Computed values

[r2SCAN] C1 Ca1 F1 K1 O3 (space group P-6m2) (remark: doubtful): hole mass (harmonic mean over directions) = 1.529 m_e
[PET-OMAD-S+D3(BJ) (machine-learned potential)] HfSnSSe3 (space group P3m1), -3% biaxial strain in the (0001) plane: volume = 21.8 Å³/atom
[PBE] Nb1 O4 V1 (space group I4_1md): lattice constant a = 6.689 Å, lattice constant c = 5.977 Å, density = 5.162 g/cm³, mean distance to the nearest neighbour = 1.966 Å
[WC] SbTe (space group Fm-3m) (remark: doubtful): density of states within about 0.2 eV of the Fermi level = 0.673 states/eV per atom, mean Fermi velocity = 13.20 10⁵ m/s
[LDA] Al2 Ru1 (space group P4/mmm): density of states within about 0.2 eV of the Fermi level = 0.348 states/eV per atom, mean Fermi velocity = 8.558 10⁵ m/s
[PET-OMat-S (machine-learned potential)] Hf1 Si2 Ta1 (space group R-3m): volume = 18.0 Å³/atom
[MACE-MPA-0 (machine-learned potential)] Co6ZrSiGe5 (space group P6mm), at 10 GPa: volume = 12.5 Å³/atom
[WC] strontium magnesium tetrafluoride (space group Pmn2_1) (remark: doubtful: it includes the strain energy of another functional's geometry): energy of formation = -3.59 eV/atom
[HSE06@PBE] MgSiO3 (space group R3c): calculated band gap = 7.00 eV; vs experiment: MgSiO3 (enstatite, Pbca): band gap 8.8 eV (300 K, normal-incidence specular reflectance)
[MACE-MPA-0 (machine-learned potential)] CoNi3Si4 (space group R3), +2% biaxial strain in the (0001) plane: volume = 11.3 Å³/atom
[r2SCAN] strontium titanium oxide (space group P6_3/mmc): lattice constant a = 5.576 Å, lattice constant c = 13.74 Å, density = 4.940 g/cm³, mean distance to the nearest neighbour = 2.084 Å, shortest distance from Sr to its first shell of neighbours = 2.644 Å, longest distance from Sr to its first shell of neighbours = 2.804 Å; vs experiment: SrTiO3 (isometric, Pm-3m): density 5.13 g/cm³ (single crystal)
[PBEsol] Hf1 Mo1 N3 Ti1 (space group P3m1), under biaxial strain of -3% in the (11-20) plane: strain normal to the (11-20) plane = 3.357 %
[r2SCAN] SrLaZnTaO6 (space group F-43m): calculated smallest direct gap = 3.284 eV
[r2SCAN] GaBP2 (space group P-4m2): volume = 15.6 Å³/atom
[LDA] ordered In0.25Ga0.75S (space group P3m1): hole mass (harmonic mean over directions) = 0.305 m_e
[optB88-vdW] Se1 Te1 W1 (space group P6_3mc): calculated band gap = 0.83 eV
[PBEsol+D3] silver diphosphide (space group P2_1/c), under biaxial strain of -1% in the (001) plane (remark: doubtful: the k-points may have missed a band edge, or a crossing of bands): mean electron mass = 0.47 m_e
[CHGNet 0.3.0+D3(BJ) (machine-learned potential)] ordered In0.75Al0.25As (space group R3m), under biaxial strain of +1.5% in the (0001) plane: volume = 26.9 Å³/atom
[PET-MAD-S 1.6 (machine-learned potential)] InF3 (space group R-3c), at 15 GPa: lowest optical phonon at the zone centre (negative if imaginary) = 21.85 cm⁻¹
[LDA] As1 B3 Ga3 N5 (space group P3m1), under biaxial strain of +1.5% in the (0001) plane: density of states within about 0.4 eV of the Fermi level = 0.114 states/eV per atom
[HSE06] Ga1 In2 P3 (space group P3m1): calculated band gap = 1.48 eV
[HSE06@PBE] ordered Ge1.5Si1.5N4 (space group C2), under biaxial strain of +1.6% in the (001) plane: calculated smallest direct gap = 4.311 eV
[SevenNet-l3i5 (machine-learned potential)] bismuth iron oxide (space group R3c), under biaxial strain of -1% in the (10-10) plane: volume = 12.8 Å³/atom; vs experiment: unstrained BiFeO3 (R3c): volume 12.47 Å³/atom (295 K, diffraction)
[HSE06] Br6 Pb1 Rb2 Zn1 (space group P4/mmm), 1.5 GPa: calculated smallest direct gap = 2.500 eV
[PBE] ordered Ta0.5Nb0.5Co3 (space group P4/mmm), 16 GPa: change in volume = -5.627 %
[MS2] ordered Sn0.5Si2Ge1.5C (space group Cm), +2% uniaxial strain parallel to [001]: density of states within about 0.2 eV of the Fermi level = 0.035 states/eV per atom
[PET-MAD-S 1.6 (machine-learned potential)] Be2 Cd1 Ge2 (space group P4/nmm) (remark: without LO-TO splitting): top optical phonon = 554 cm-1
[r2SCAN] In3 S1 Se1 Te1, nanosheet: energy of formation = -0.60 eV/atom
[rSCAN] Co2 Mn1 Ni1 (space group I4/mmm): density of states within about 0.2 eV of the Fermi level = 0.786 states/eV per atom, mean Fermi velocity = 2.816 10⁵ m/s, spin polarisation near the Fermi level = -63.80 %, largest spin moment on one atom = 3.617 μB
[LDA] Mg3ZnSe4 (space group Pm-3m) (remark: doubtful): density of states within about 0.2 eV of the Fermi level = 0.069 states/eV per atom
[PBE+D3(BJ)] Re1 S1 Te3 V1 (space group P3m1), 3 GPa: volume = 20.0 Å³/atom
[r2SCAN] AlGaB2N4 (space group Amm2), +1% uniaxial strain along [001]: calculated smallest direct gap = 3.763 eV